{"formula": "ScPt2Co", "sg": "P4/mmm", "xc": "SevenNet-l3i5 (machine-learned potential)", "remark": "without LO-TO splitting", "highest zone-center phonon frequency [cm-1]": 260}
{"formula": "Al2CoSr", "sg": "#63", "xc": "PBEsol", "remark": "without LO-TO splitting", "highest zone-center phonon frequency [cm-1]": 352}
{"formula": "Cr7LaO12", "sg": "#204", "xc": "MACE-MPA-0 (machine-learned potential)", "remark": "without LO-TO splitting", "highest zone-center phonon frequency [cm-1]": 523}
{"formula": "Fe2Gd2O3Se2", "sg": "#139", "xc": "MACE-MPA-0 (machine-learned potential)", "remark": "without LO-TO splitting", "highest zone-center phonon frequency [cm-1]": 471}
{"formula": "cubic antiperovskite SnBa3O", "case": "-3% strain applied along the [001] axis", "xc": "WC", "remark": "without LO-TO splitting", "highest zone-center phonon frequency [cm-1]": 237}
{"formula": "Fe2NbV3", "sg": "#123", "xc": "SevenNet-0 (machine-learned potential)", "remark": "doubtful: it relaxed to a cell whose proportions differ from the given one's by over 8%; without LO-TO splitting", "highest zone-center phonon frequency [cm-1]": 294}
{"formula": "ordered MgS0.25Se0.5Te0.25", "sg": "#121", "xc": "PET-OMat-S (machine-learned potential)", "remark": "without LO-TO splitting", "highest zone-center phonon frequency [cm-1]": 307}
{"formula": "B1 TlCl", "case": "ε_biax = -1% in the (110) plane", "xc": "PET-OMat-S (machine-learned potential)", "remark": "without LO-TO splitting", "highest zone-center phonon frequency [cm-1]": 69, "experiment": "unstrained TlCl (Pm-3m): zone-centre TO phonon 63 cm⁻¹ (infrared reflectivity oscillator fit)"}
{"formula": "InFe6Si", "sg": "#166", "xc": "PET-OMat-S (machine-learned potential)", "remark": "without LO-TO splitting", "highest zone-center phonon frequency [cm-1]": 371}
{"formula": "SnMn7", "sg": "#139", "xc": "r2SCAN", "remark": "not the ground state; doubtful; without LO-TO splitting", "highest zone-center phonon frequency [cm-1]": 235}
{"formula": "Hf3Sn3C4Ge2", "sg": "#25", "xc": "SevenNet-0 (machine-learned potential)", "remark": "doubtful: it relaxed to a cell whose proportions differ from the given one's by over 8%; without LO-TO splitting", "highest zone-center phonon frequency [cm-1]": 600}
{"formula": "Mg2CdZr", "sg": "#123", "xc": "BEEF-vdW", "remark": "without LO-TO splitting", "highest zone-center phonon frequency [cm-1]": 265}
{"formula": "InTiCl6", "sg": "#148", "xc": "SevenNet-l3i5 (machine-learned potential)", "remark": "without LO-TO splitting", "highest zone-center phonon frequency [cm-1]": 248}
{"formula": "SrNiCl6", "sg": "R-3", "xc": "PBEsol", "remark": "without LO-TO splitting", "highest zone-center phonon frequency [cm-1]": 352}
{"formula": "Mg2Cd5STe6", "sg": "#8", "xc": "PET-OMat-S+D3(BJ) (machine-learned potential)", "remark": "without LO-TO splitting", "highest zone-center phonon frequency [cm-1]": 337}
{"formula": "Ir3UB2", "sg": "#191", "xc": "LDA", "remark": "without LO-TO splitting", "highest zone-center phonon frequency [cm-1]": 680}
{"formula": "rutile MgF2", "sg": "P42/mnm", "xc": "PBEsol", "remark": "without LO-TO splitting", "highest zone-center phonon frequency [cm-1]": 500, "experiment": "highest zone-centre phonon 511.2 cm⁻¹ (rutile, single crystal, 300 K, Raman spectroscopy)"}
{"formula": "Pt3Zr2", "sg": "#139", "xc": "PET-MAD-S 1.6 (machine-learned potential)", "remark": "without LO-TO splitting", "highest zone-center phonon frequency [cm-1]": 207}
{"formula": "CdGePSb", "sg": "I212121", "xc": "PET-OMat-S (machine-learned potential)", "remark": "without LO-TO splitting", "highest zone-center phonon frequency [cm-1]": 311}
{"formula": "SrCF", "sg": "#12", "xc": "PET-MAD-S 1.6 (machine-learned potential)", "remark": "without LO-TO splitting", "highest zone-center phonon frequency [cm-1]": 1916}
{"formula": "PtCoBa2N", "sg": "#123", "xc": "HSEsol", "remark": "not the ground state; doubtful; without LO-TO splitting", "highest zone-center phonon frequency [cm-1]": 853}
{"formula": "Ni2CuPb", "sg": "Fm-3m", "xc": "HSE06", "remark": "without LO-TO splitting", "highest zone-center phonon frequency [cm-1]": 196}
{"formula": "AgNiRhMo", "sg": "#99", "xc": "PET-OMat-S (machine-learned potential)", "remark": "without LO-TO splitting", "highest zone-center phonon frequency [cm-1]": 226}
{"formula": "Ge3Si3N8", "sg": "R3", "xc": "PBEsol", "remark": "without LO-TO splitting", "highest zone-center phonon frequency [cm-1]": 903}
{"formula": "AuSrGe3", "sg": "#107", "xc": "PET-OMAD-S (machine-learned potential)", "remark": "without LO-TO splitting", "highest zone-center phonon frequency [cm-1]": 216}
{"formula": "Cr2Nb2Ti3", "sg": "#12", "xc": "PBEsol", "remark": "without LO-TO splitting", "highest zone-center phonon frequency [cm-1]": 287}
{"formula": "BiYRbH", "sg": "#160", "xc": "PET-OMAD-S (machine-learned potential)", "remark": "without LO-TO splitting", "highest zone-center phonon frequency [cm-1]": 1171}
{"formula": "C6H28N6S6Sn2", "sg": "P-1", "xc": "r2SCAN", "remark": "without LO-TO splitting", "highest zone-center phonon frequency [cm-1]": 3448}
{"formula": "AuRhS2", "sg": "P2/c", "xc": "PBEsol", "remark": "without LO-TO splitting", "highest zone-center phonon frequency [cm-1]": 413}
{"formula": "Ga2ZnPt4La", "sg": "#166", "xc": "PET-OMat-S (machine-learned potential)", "remark": "without LO-TO splitting", "highest zone-center phonon frequency [cm-1]": 229}
{"formula": "Ga4Fe2Sc", "sg": "#139", "xc": "PBEsol", "remark": "without LO-TO splitting", "highest zone-center phonon frequency [cm-1]": 285}
{"formula": "Sn3SeTe2", "sg": "#164", "xc": "AM05", "remark": "without LO-TO splitting", "highest zone-center phonon frequency [cm-1]": 144}